triclinic Mg₄Sn₄Te₃SSe₄ [P1]; DFT (PBEsol); volume: 25.2 Å³/atom
monoclinic InAl₂P₃ [C2/m], at 1 GPa; DFT (PBEsol); volume: 22.1 Å³/atom
rhombohedral Hg₇Se₆Te [R3m]; DFT (PBEsol); volume: 29.8 Å³/atom
tetragonal Ba₄Mg₄AlGa₃ [I4mm], [110] axis strained uniaxially by -0.75%; DFT (PBEsol); volume: 29.6 Å³/atom
double perovskite strontium yttrium tantalate, at 4 GPa; r2SCAN meta-GGA; volume: 13.8 Å³/atom [measured: Sr2YTaO6 (P21/c) at ambient pressure: volume = 14.04 Å³/atom (293 K, diffraction)]
rhombohedral In₂CoNiSn₂ [R3m]; DFT-LDA; volume: 18.6 Å³/atom
orthorhombic Ba₃ZrTi₂O₉ [Amm2], at 3 GPa; PET-OMAD-S (machine-learned potential); volume: 13.0 Å³/atom
trigonal IrAgCu₂Co₄ [P3m1]; DFT (PBEsol); volume: 12.7 Å³/atom
monoclinic CsTaI₆ [C2/m]; DFT (PBEsol); volume: 44.9 Å³/atom
tetragonal IrAlO₄ [I4₁md], at 5 GPa; DFT (PBEsol); volume: 9.6 Å³/atom
orthorhombic VNi [Pmma]; SevenNet-0 (machine-learned potential); volume: 11.9 Å³/atom
rhombohedral ScRh₄Al₃ [R-3m]; DFT (PBEsol); volume: 13.8 Å³/atom
triclinic nitrogen dioxide (NO₂) [P-1]; rVV10; volume: 13.0 Å³/atom [measured: NO2 (P21/c): volume = 13.54 Å³/atom (228 K, diffraction)]
TlF [Cmcm]; rev-vdW-DF2; volume: 22.7 Å³/atom [measured: TlF (Pma2): volume = 20.52 Å³/atom (diffraction)]
orthorhombic Rb₂TlPO₄ [Imm2]; DFT (PBEsol); volume: 18.7 Å³/atom
LaRhGa [P-62m]; MACE-MPA-0 (machine-learned potential); volume: 21.0 Å³/atom
hexagonal lithium disulfide (LiS) [P6₃/mmc]; r2SCAN meta-GGA; volume: 16.3 Å³/atom
monoclinic Ca₂SiTe₄ [P2₁/m]; r2SCAN meta-GGA; volume: 32.5 Å³/atom
tetragonal NiCu₃Al [I4mm], at 5 GPa; SevenNet-0 (machine-learned potential); volume: 11.8 Å³/atom
hcp ruthenium [P6₃/mmc], [11-20] axis strained uniaxially by +0.75%; GFN1-xTB (tight binding); volume: 14.1 Å³/atom [measured: unstrained Ru (P63/mmc): volume = 13.55 Å³/atom (diffraction)]
tetragonal K₄Mg₄As₂BiSb [I4mm]; r2SCAN+SOC; volume: 29.7 Å³/atom
orthorhombic BaCu₃O₄ [Cmmm], [100] axis strained uniaxially by -1.5%; DFT (PBEsol); volume: 14.7 Å³/atom [measured: unstrained BaCu3O4 (Cmmm): volume = 14.80 Å³/atom (diffraction)]
MgZnNa4Si2Se8 [Amm2], at 3 GPa; HSE06 hybrid DFT; volume: 25.0 Å³/atom
monoclinic Ba₂Ag₂ZrSe₄S [Cm]; r2SCAN meta-GGA; volume: 26.4 Å³/atom